Computed values

[GGA-PBEsol] ordered Sn₀.₂₅Ge₀.₇₅Te [Cm], (001) in-plane biaxial strain of +2.4%: length of lattice vector a = 7.621 angstrom, cell parameter along the b axis = 4.321 angstrom, c-axis length = 13.86 angstrom, theoretical density = 6.277 g/cm^3, mean nearest-neighbour (NN) spacing = 2.840 angstrom, shortest Ge nearest-neighbour distance = 2.798 angstrom
[GGA-PBE] HfZr4N5 [R-3m], -2% biaxial strain in the (0001) plane: length of lattice vector a = 3.177 angstrom, c-axis length = 40.40 angstrom, theoretical density = 8.656 g/cm^3, mean nearest-neighbour (NN) spacing = 2.263 angstrom, shortest Zr nearest-neighbour distance = 2.271 angstrom, longest Zr bond length in the first coordination shell = 2.312 angstrom
[GGA-PBEsol] La₂NiO₄ [Fmmm], (110) in-plane biaxial strain of -1.2%: length of lattice vector a = 5.484 angstrom, cell parameter along the b axis = 5.347 angstrom, c-axis length = 12.27 angstrom, theoretical density = 7.397 g/cm^3, mean nearest-neighbour (NN) spacing = 2.097 angstrom, shortest Ni nearest-neighbour distance = 1.915 angstrom [experiment: unstrained La2NiO4 (Fmmm): density 7.02 g/cm³ (powder, 298 K, from literature cell parameters, X-ray density)]
[GGA-PBE] Cu5CoSn2 [Pmm2], at 2.5 GPa: length of lattice vector a = 4.293 angstrom, cell parameter along the b axis = 5.353 angstrom, c-axis length = 4.843 angstrom, theoretical density = 9.161 g/cm^3, mean nearest-neighbour (NN) spacing = 2.595 angstrom
[GGA-PBE] rhombohedral BaTiO3 [R3m]: length of lattice vector a = 5.748 angstrom, c-axis length = 7.097 angstrom, theoretical density = 5.720 g/cm^3, mean nearest-neighbour (NN) spacing = 2.058 angstrom, shortest Ba nearest-neighbour distance = 2.800 angstrom, longest Ba bond length in the first coordination shell = 2.983 angstrom [experiment: a = 5.655, c = 6.953 Å (diffraction); BaTiO3 (perovskite, P4mm): density 6.02 g/cm³]
[r²SCAN] Na5H7Se4O18 [P-1]: length of lattice vector a = 5.923 angstrom, cell parameter along the b axis = 7.238 angstrom, c-axis length = 9.835 angstrom, theoretical density = 3.042 g/cm^3, mean nearest-neighbour (NN) spacing = 1.504 angstrom, shortest Na nearest-neighbour distance = 2.265 angstrom [experiment: a = 5.954 Å (diffraction, on the paper's own axes)]
[GGA-PBE] cubic RbGeI₃, at p = 1 GPa: length of lattice vector a = 5.887 angstrom, theoretical density = 4.386 g/cm^3, mean nearest-neighbour (NN) spacing = 3.187 angstrom, shortest Ge nearest-neighbour distance = 2.943 angstrom, longest Ge bond length in the first coordination shell = 2.943 angstrom, ΔV/V0 = -4.797 % [experiment: RbGeI3 (Pm-3m) at ambient pressure: a = 5.994 Å (diffraction)]
[GGA-PBE] In₂AlGaO₆ [R3], (0001) in-plane biaxial strain of +1.2%: length of lattice vector a = 5.354 angstrom, c-axis length = 13.81 angstrom, theoretical density = 6.139 g/cm^3, mean nearest-neighbour (NN) spacing = 2.008 angstrom, shortest In nearest-neighbour distance = 2.117 angstrom, longest In bond length in the first coordination shell = 2.327 angstrom
[GGA-PBEsol] ordered HgS₀.₂Se₀.₈ [R3m], +2% uniaxial deformation along [0001]: length of lattice vector a = 4.281 angstrom, c-axis length = 53.87 angstrom, theoretical density = 7.870 g/cm^3, mean nearest-neighbour (NN) spacing = 2.633 angstrom, shortest Se nearest-neighbour distance = 2.658 angstrom, longest Se bond length in the first coordination shell = 2.680 angstrom
[GGA-PBEsol] WMo₂Si₆ [C222], +2% uniaxial deformation along [100]: length of lattice vector a = 4.669 angstrom, cell parameter along the b axis = 7.909 angstrom, c-axis length = 6.540 angstrom, theoretical density = 7.484 g/cm^3, mean nearest-neighbour (NN) spacing = 2.543 angstrom, shortest Si nearest-neighbour distance = 2.530 angstrom
[GGA-PBEsol] ZrN [P6₃/mmc], (0001) in-plane biaxial strain of +0.8%: length of lattice vector a = 3.190 angstrom, c-axis length = 5.421 angstrom, theoretical density = 7.313 g/cm^3, mean nearest-neighbour (NN) spacing = 2.287 angstrom, shortest Zr nearest-neighbour distance = 2.287 angstrom, longest Zr bond length in the first coordination shell = 2.287 angstrom [experiment: unstrained ZrN (fcc, Fm-3m): density 7.09 g/cm³]
[r²SCAN] zincblende Si₀.₅Ge₀.₅: length of lattice vector a = 5.558 angstrom, theoretical density = 3.895 g/cm^3, mean nearest-neighbour (NN) spacing = 2.407 angstrom, minimum Si–neighbor distance d_min = 2.407 angstrom